Calculated properties

Compound  Space group  System  Functional  Remark  Highest zone-center phonon [cm-1]  observed
AgBiPCl  -  isolated sheet, in-plane strain: +2%, biaxial  DFT (r2SCAN)  without LO-TO splitting  297  -
HfSeN2S  I-4m2, #119  -  PET-MAD-S 1.6 (machine-learned potential)  without LO-TO splitting  678  -
wurtzite ZnSe  P63mc  +2% biaxial strain in the (0001) plane, other dimensions held  DFT (PBE)  without LO-TO splitting  195  unstrained ZnSe (zincblende, F-43m): highest zone-centre phonon 207 cm⁻¹ (Raman scattering)
NaAlSTe  Pmm2, #25  -  MACE-MPA-0 (machine-learned potential)  without LO-TO splitting  361  -
In2AlAs3  Imm2  -  PET-OMat-S (machine-learned potential)  without LO-TO splitting  327  -
ordered ZnS0.2Se0.6Te0.2  Imm2, #44  -  Stillinger-Weber (force field)  without LO-TO splitting  428  -
WSiC2  P3m1, #156  (0001) in-plane biaxial strain of +2.25%  DFT (r2SCAN)  without LO-TO splitting  757  -
Ge3Si3N8  P-6  -  DFT (PBE)  without LO-TO splitting  958  -
wurtzite indium antimonide  -  -  PET-OMAD-S (machine-learned potential)  without LO-TO splitting  174  InSb (F-43m): highest zone-centre phonon 179.5 cm⁻¹ (300 K, THz-TDS and far-FTIR reflectivity)
Zn2SeS  P-4m2  +2% biaxial strain in the (001) plane, other dimensions held  Stillinger-Weber (force field)  without LO-TO splitting  424  -
WMoN2  P63/mmc  -0.75% biaxial strain in the (0001) plane  PET-OMat-S (machine-learned potential)  without LO-TO splitting  596  -
TiTa  Cmmm  on the lattice of TiW  DFT (LDA)  without LO-TO splitting  209  -
CuPt-ordered In2PAs  R3m  -1% biaxial strain in the (0001) plane  MACE-MPA-0 (machine-learned potential)  without LO-TO splitting  293  -
Pb2SSe  P4/mmm  +3% uniaxial strain along [001]  MACE-MPA-0 (machine-learned potential)  without LO-TO splitting  77  -
CsPbBr2Cl  P4/mmm  -2% biaxial strain in the (110) plane  AM05  without LO-TO splitting  183  -
Ba2CaTeO6  I4/m, #87  -  DFT (PBE)  without LO-TO splitting  702  Ba2CaTeO6 (Fm-3m): highest zone-centre phonon 748 cm⁻¹ (powder, Raman)
Co3Cu3Al2  R-3m  -  PET-OMat-S (machine-learned potential)  without LO-TO splitting  320  -
In2AlSbAs2  I-4m2, #119  -  DFT (PBE)  without LO-TO splitting  315  -
wurtzite cadmium telluride  P6_3mc, #186  (0001) biaxial strain, ε∥ = +1.6%, ε⊥ = 0  SevenNet-l3i5+D3(BJ) (machine-learned potential)  without LO-TO splitting  137  unstrained CdTe (F-43m): highest zone-centre phonon 141 cm⁻¹ (Raman scattering)
γ-titanium aluminide  -  -  DFT (PBEsol)  without LO-TO splitting  312  -
GeC  P3m1  -1.5% biaxial strain in the (0001) plane  DFT (PBEsol)  without LO-TO splitting  782  -
Si7Ge4Sn3  Cm, #8  -  GFN1-xTB (tight binding)  without LO-TO splitting  467  -
B2PN  -  sheet, +1.5% biaxial strain in its plane  AM05  without LO-TO splitting  1203  -
Li8GeO6  R-3, #148  -  rigid-ion Morse (force field)  without LO-TO splitting  795  -
titanium nitride  -  (001) in-plane biaxial strain of +0.75%  r²SCAN+rVV10  without LO-TO splitting  540  -
O1-nickel dioxide  -  (0001) in-plane biaxial strain of +1.5%  DFT (LDA)  without LO-TO splitting  646  -
LiSe2O2Cl  Imm2, #44  same cell size and shape as LiS2O2Cl  PBE+D3(BJ)  without LO-TO splitting  807  -
strontium titanate  Amm2, #38  (010) in-plane biaxial strain of +2%  DFT (PBE)  without LO-TO splitting  561  unstrained SrTiO3 (cubic perovskite, Pm-3m): highest zone-centre phonon 544 cm⁻¹ (single crystal, 300 K, infrared ellipsometry)
ordered CoCl1.5Br1.5  -  isolated sheet  DFT (LDA)  without LO-TO splitting  359  -
LiCuS  F-43m, #216  under 12 GPa pressure  r²SCAN+D3(BJ)  without LO-TO splitting  475  -
α-cristobalite silica  P4_12_12, #92  -  DFT (PBEsol)  without LO-TO splitting  1185  highest zone-centre phonon 1196 cm⁻¹ (powder, infrared spectroscopy)
Al6P2As3Sb  Cm, #8  -0.8% strain applied along the [001] axis  GFN1-xTB (tight binding)  without LO-TO splitting  411  -